We ran DFT (r2SCAN) on alpha-MnTe (P6₃/mmc) and found that its shear modulus is 25 GPa and its Young's modulus of elasticity is 65 GPa. In experiments on MnTe (F-43m), the Young's modulus is 34 GPa (film, nanoindentation on the).